First-principles data

At the GGA-PBEsol level, La₂Au₆Si [No. 164] shows a ΔHf of -0.61 eV/atom.
At the MACE-MPA-0 (machine-learned potential) level, Zr₂HfSn₂Se₁₀ [No. 156] (remark: doubtful: it includes the strain energy of another functional's geometry) shows a ΔHf of -0.94 eV/atom.
At the DFT-LDA level, V₇Ru [No. 229] shows a density of states N(E) averaged over approximately EF ± 0.2 eV of 1.318 states/eV per atom.
At the SevenNet-l3i5 (machine-learned potential) level, SrTl₂As₂ [No. 166] shows a lowest optical phonon frequency at Γ (imaginary shown as negative) of 33.27 cm⁻¹.
According to HSE06 hybrid DFT, CaZn₂S₃ [No. 12] has a mean atomic volume of 18.6 Å3/atom.
According to PET-OMat-S (machine-learned potential), AgInSe₂ (silver indium selenide) [No. 38] has a shear modulus (VRH average) of 11.31 GPa, an E_Hill of 31.08 GPa, a highest zone-center phonon frequency of the computed cell of 201.2 cm⁻¹, an energy relative to the I4̄2d ordering of 67.93 meV/atom, a polycrystalline Poisson's ratio ν (Hill average) of 0.374 and a polycrystalline P-wave velocity of 3.228 km/s. In the lab, AgInSe2 (tetragonal chalcopyrite, I-42d) shows a longitudinal speed of sound of 3.296 km/s (ceramic, ultrasonic resonance interference).
According to HSE06 hybrid DFT, Ba₃Sr₂CaPd₃Ag₃ [No. 5] ((100) biaxial strain, ε = +2%) has a mean atomic volume of 32.3 Å3/atom.
At the PBEsol+SOC level, ZrCo2P2 [I4/mmm] shows a net magnetic moment μ of 0.20 Bohr magnetons per atom.
According to SCAN, La₂Cr₂C₃ [No. 12] has a density of states N(E) averaged over approximately EF ± 0.2 eV of 0.622 states/eV per atom.
According to MACE-MPA-0 (machine-learned potential), BaNiO2 [Cmcm] (+1.6% biaxial strain in the (100) plane) has a mean atomic volume of 17.1 Å3/atom. When unstrained BaNiO2 (Cmcm) is measured, the volume is 15.66 Å³/atom (diffraction).
According to EAM (force field), Ta₃W₂Mo₃ [No. 71] (+0.8% [010] uniaxial strain) has an elastic strain energy of 0.929 meV/atom and a σ (uniaxial, tension positive) of 2.252 GPa.
At the GGA-PBEsol level, VFe₄AlSi₂ [No. 160] (-2.4% [0001] uniaxial strain) shows a mean atomic volume of 10.6 Å3/atom.
According to r2SCAN meta-GGA, Sc₅Pt₄Sn [No. 123] (uniaxial strain ∥ [100]: +2.4%, transverse dimensions constant) (remark: doubtful) has an elastic strain energy of 4.264 meV/atom.
At the r2SCAN meta-GGA level, AuOF [C2/m] shows a ρ_calc of 8.367 g/cm3, an average nearest-neighbour interatomic distance of 1.778 Å, a lattice parameter b of 5.025 Å, a lattice constant c of 7.540 Å, a cell angle beta (conventional cell) of 101.5 degrees and an Au-site bond length averaged over the 6 nearest neighbours of 2.435 Å.
At the HSE06 hybrid DFT level, Ti₆Al₂O [No. 164] (under an applied pressure of 9 GPa) shows a calculated band gap of 0.00 eV.
According to r²SCAN-L, Ru₂Al₃ [No. 139] (remark: doubtful: the average over energy may be far from the value at the Fermi level itself, and can even change the other way) has a density of states N(E) averaged over approximately EF ± 0.2 eV of 0.252 states/eV per atom.
At the r2SCAN meta-GGA level, CaIrGaSn [No. 36] (under an applied pressure of 1.5 GPa) shows a d_max from Ga to its first coordination shell of 3.223 Å and a volume change of -1.923 %.
At the r2SCAN meta-GGA level, Y₄Co₃Zn [No. 25] ((010) biaxial strain, ε = -1%) (remark: doubtful: it relaxed to a cell whose proportions differ from the given one's by over 8%) shows a density of states N(E) averaged over approximately EF ± 0.2 eV of 0.702 states/eV per atom, a spin polarization around the Fermi energy of -23.97 %, a maximum site-projected spin moment of 1.565 Bohr magnetons, an elastic strain energy of 1.257 meV/atom and a mean biaxial stress (tension positive) of -0.949 GPa.
According to vdW-DF-C09, CTe₂ (carbon ditelluride) [No. 64] (under an applied pressure of 1.5 GPa) has a mean atomic volume of 27.4 Å3/atom.
According to GGA-PBEsol, Rb₂LaYO₄ [No. 10] has a polycrystalline shear wave velocity of 2.840 km/s and an elastic Debye temperature θD of 359.0 K.
According to rev-vdW-DF2, SrBi₂S₄ [No. 166] (in the unit cell of CaBi₂S₄) has a B0 of 52 GPa.
At the PET-MAD-S 1.6 (machine-learned potential) level, IrInS₄ [No. 10] shows a lowest optical phonon frequency at Γ (imaginary shown as negative) of 40.05 cm⁻¹.
According to AM05, Hf₂Zr₆ON [No. 225] (uniaxial strain ∥ [110]: +1%, transverse dimensions constant) has a density of states N(E) averaged over approximately EF ± 0.2 eV of 0.802 states/eV per atom.
At the HSE06 hybrid DFT level, Pb₂ZnS₂Se [No. 36] ((001) biaxial strain, ε = -1%) shows a calculated band gap of 1.55 eV.